Calculated properties

| formula | symmetry | system | functional | cell volume per atom [Å3/atom] | experiment |
|---|---|---|---|---|---|
| SrGeS2 | R-3m | - | PET-OMat-S (machine-learned potential) | 24.2 | - |
| Ir3Au | Cmmm | - | r²SCAN+SOC | 14.9 | - |
| LuIr | P63/mmc | +2.4% uniaxial strain along [0001] | PBEsol | 21.1 | unstrained LuIr (Pm-3m): volume 18.50 Å³/atom (diffraction) |
| Ag3Al | Pmm2 | - | r2SCAN | 16.7 | - |
| Al6Si5 | R-3c | -0.8% biaxial strain parallel to (0001) | r2SCAN | 19.0 | - |
| BaSrBi2O2Te3 | Cm | - | HSE12s | 29.8 | - |
| Zr3Ti3Sn2P | P-62m | - | PBEsol | 18.8 | - |
| LaGa2Ge2 | I4/mmm | - | r2SCAN | 21.2 | - |
| LaMoN3 | P2_1/m | - | PET-OMAD-S (machine-learned potential) | 16.9 | - |
| Nb3Sb | Pm-3n | +2.4% biaxial strain parallel to (110) | r²SCAN+SOC | 18.9 | unstrained Nb3Sb (Pm-3n): volume 18.24 Å³/atom (diffraction) |
| La3Au3Bi2SbH3 | R3 | - | LDA | 20.4 | - |
| KC2N2Br | C2/m | - | AM05 | 25.8 | - |
| Rb2CaThO4 | P2/m | +1.2% biaxial strain in the (010) plane | MS1 | 19.1 | - |
| ordered Ag2Si0.5Ge0.5O3 | Cm | - | MACE-MPA-0 (machine-learned potential) | 14.4 | - |
| YNi2Si2 | I4/mmm | -2% biaxial strain parallel to (110) | r²SCAN+SOC | 14.5 | unstrained YNi2Si2 (I4/mmm): volume 14.97 Å³/atom (diffraction) |
| ordered Ga0.25Al0.75As0.75Sb0.25 | P3m1 | +2.4% biaxial strain parallel to (0001) | PET-MAD-S 1.6 (machine-learned potential) | 25.5 | - |
| LiRuF6 | P312 | +2% biaxial strain in the (11-20) plane | PBEsol | 12.5 | - |
| tungsten trioxide | Im-3 | - | r2SCAN | 13.0 | WO3 (P21/c): volume 13.22 Å³/atom (diffraction) |
| sodium selenoantimonate | I-42m | - | PBEsol | 32.5 | Na3SbSe4 (I-43m): volume 26.38 Å³/atom (diffraction) |
| ordered Mg0.5Zn0.5Zr2 | P4/mmm | - | HSE06 | 22.0 | - |
| LaPt2Ag3 | P6/mmm | - | HSE03+SOC | 20.1 | - |
| TaNbC | P-1 | - | vdW-DF2 | 14.8 | - |
| MoSi2-type Au2Al | I4/mmm | - | PBEsol | 16.1 | - |
| LaLu2In | P4/mmm | - | HSE12s | 30.5 | - |